Crystal  Symmetry  System  Theory  Remark  Result  observed
RhTeY  F-43m  -  HSE  -  calculated band gap 1.0 eV  -
1T-molybdenum ditelluride  P-3m1  -  r2SCAN+rVV10, harmonic  -  lowest optical phonon at Γ (negative if imaginary) by r2SCAN 115 cm⁻¹; highest phonon at Γ without the LO shift by r2SCAN 255 cm⁻¹; lowest phonon among the waves that double the cell (negative if imaginary) by r2SCAN -183 cm⁻¹; frequency of the most imaginary phonon by r2SCAN with dispersion forces (negative, or 0 if there is none) -183 cm⁻¹; top of the phonon spectrum by r2SCAN 256 cm⁻¹  MoTe2 (P63/mmc): highest zone-centre phonon = 290 cm⁻¹ (micro-Raman)
spinel magnesium cobaltite  -  temperature: 300  HSE  -  lattice thermal conductivity along c at 300 K by the Boltzmann equation in HSE06 73.20 W/(m K)  -
Br<sub>3</sub>Cd<sub>2</sub>Cl<sub>3</sub>K<sub>2</sub>Te<sub>4</sub>W<sub>2</sub>  P3  -  r2SCAN+rVV10  -  volume 29 Å³ per atom  -
AgGaMgSe<sub>3</sub>  Cm  -  HSEsol  -  static dielectric constant 8  -
zirconium monoxide  C2/m  -  r²SCAN  -  formation energy -2.7 eV per atom  -
Hf<sub>2</sub>K<sub>3</sub>O<sub>12</sub>SrW<sub>2</sub>  P-4m2  -  r2SCAN+rVV10  -  plasma frequency along a 2.72 eV; plasma frequency along b 2.72 eV; plasma frequency along c 2.71 eV; highest plasma frequency of any direction 2.72 eV  -
STe<sub>2</sub>Y  Cmcm  start: r²SCAN  G0W0 from r2SCAN  a lower bound  lifetime of electrons at 2 eV by G0W0 32.9 fs; inelastic mean free path of electrons at 2 eV by G0W0 16.0 nm  -
KBa2SnSbH2(CN2)  P3m1  -  r2SCAN+rVV10  -  formation energy -0.6 eV per atom  -
4H-GaN  P63mc  -  HSE  -  lattice thermal conductivity in its best direction at 300 K by the Boltzmann equation in HSE06 186.25 W/(m K)  -
CdF<sub>2</sub>H<sub>4</sub>Sr<sub>2</sub>  I4/mmm  -  r²SCAN  -  net magnetic moment 0.0 μB per atom  -
CdCl<sub>2</sub>S<sub>4</sub>SnTi  P3m1  -  r2SCAN+rVV10  -  density 3.96 g/cm³; energy above competing phases 40 meV/atom; cohesive energy 3.85 eV/atom  -
inverse trirutile O<sub>6</sub>V<sub>2</sub>W  -  -  Boltzmann equation in r2SCAN+U  -  share of the lattice thermal conductivity that is tunnelling between modes at 300 K by the Boltzmann equation in r2SCAN+U 5.60 %; mean width of the phonons, as a share of their frequency, at 300 K by the Boltzmann equation in r2SCAN+U 1.88 %  -
AsNi<sub>9</sub>O<sub>16</sub>Si<sub>2</sub>Zn  R-3m  -  r2SCAN+U  -  calculated band gap 0.0 eV  -
N<sub>5</sub>Zr<sub>6</sub>  P4/mmm  -  r²SCAN  -  resistivity at 300 K of a square wire 8 nm wide in r2SCAN 62.0 μΩ cm  -
Ag<sub>3</sub>F<sub>7</sub>Ge  Cm  -  r²SCAN  -  net magnetic moment 0.0 μB per atom  -
ZnIn2Ga2O7  P63mc  -  r²SCAN  -  shear modulus 71 GPa; Young's modulus 188 GPa  -
CdGaKSb<sub>2</sub>  Pnma  -  HSE06+D3  -  formation energy -0.3 eV per atom  -
C<sub>8</sub>Mo<sub>3</sub>Ti<sub>4</sub>V  R-3m  -  GGA-PBEsol  -  formation energy -0.6 eV per atom  -
La<sub>3</sub>Mg<sub>2</sub>O<sub>9</sub>Ta  P2<sub>1</sub>/c  -  r²SCAN  -  shear modulus 82 GPa; Young's modulus 206 GPa  -
As<sub>4</sub>Sc<sub>5</sub>Te  Immm  -  r²SCAN  -  density 5.04 g/cm³; energy above competing phases 31 meV/atom; cohesive energy 4.94 eV/atom; states at Fermi level 0.21 per eV per atom  -
Ge<sub>2</sub>Si<sub>8</sub>Ta<sub>2</sub>W<sub>3</sub>  C2  -  r2SCAN+rVV10  -  bulk modulus 208 GPa  -
NiO<sub>2</sub>Rb  Cmcm  -  GGA-PBEsol  -  shear modulus 16 GPa; Young's modulus 41 GPa  -
Ag<sub>4</sub>Ni<sub>2</sub>O<sub>7</sub>Te  C2  -  r2SCAN+U  -  bulk modulus 90 GPa  -